compound; space group; system; theory; remark; result; expt.
tetragonal MgZn2Se3; P-4m2; -; BEEF-vdW; -; calculated band gap 1.51 eV; -
tetragonal CaAgIn; I4/mmm; -; r²SCAN; -; phonon-limited resistivity at 300 K 16.0 μΩ cm; -
trigonal Ga8N5P3; P3m1; -; PBEsol; -; "shear modulus (Hill average) 69.08 GPa; Young's modulus (Hill average) 175.1 GPa; elastic constant C11 215.7 GPa; elastic constant C12 75.10 GPa; elastic constant C13 71.04 GPa; elastic constant C33 267.8 GPa"; -
trigonal ZrV5O3; P31m; -; PBEsol; -; lowest optical phonon at the zone centre (negative if imaginary) 67.88 cm⁻¹; -
monoclinic CaHg2; C2/m; -; r²SCAN; doubtful; volume 25.2 Å³/atom; -
cubic ScIrSn; F-43m; -; r²SCAN+rVV10; -; energy of formation -0.78 eV/atom; -
tetragonal Cs2GeF2Cl4; I4/mmm; 2 GPa; HSE06; -; calculated smallest direct gap 4.266 eV; -
CdI2-type VI2; P-3m1; -1.5% uniaxial strain along [1-100]; PBEsol+DMFT; -; "largest lasting moment of a d shell in the paramagnet 3.022 μB; largest instantaneous moment of a d shell 3.115 μB"; -
PbB2HfSe6; R-3; -; PBEsol; -; "elastic constant C13 38.83 GPa; elastic constant C33 46.40 GPa; elastic constant C44 19.37 GPa; Poisson's ratio (Hill average) 0.327; longitudinal speed of sound in a polycrystal 3.589 km/s; transverse speed of sound in a polycrystal 1.821 km/s"; -
rhombohedral BeCd3S2Se2; R3m; +1% equibiaxial strain in (10-10); evGW0@r²SCAN; -; calculated smallest direct gap 1.876 eV; -
tetragonal ruthenium dioxide; P42/mnm; -1.5% equibiaxial strain in (001); WC; -; calculated band gap 0.00 eV; unstrained RuO2 (P42/mnm): band gap = 0 eV (a metal, no gap)
Ag2HgSnTe4; I-42m; -; r²SCAN+SOC; -; energy of formation -0.18 eV/atom; -
CdHgS2; R3m; -; r²SCAN; -; volume 25.7 Å³/atom; -
rhombohedral ordered Ga0.875Al0.125N; R3m; -; HSE06; -; calculated band gap 3.19 eV; -
thortveitite-type cobalt pyroarsenate; -; 5 GPa; PBEsol+U+SOC; -; calculated band gap 2.25 eV; -
tetragonal Ba2SrSiO5; I4/mcm; -; r²SCAN+D3(BJ); doubtful: the cell and its end members may not have kept one structure; energy of mixing from Ba3SiO5 and Sr3SiO5 in the I4/mcm structure 62.69 meV/atom; -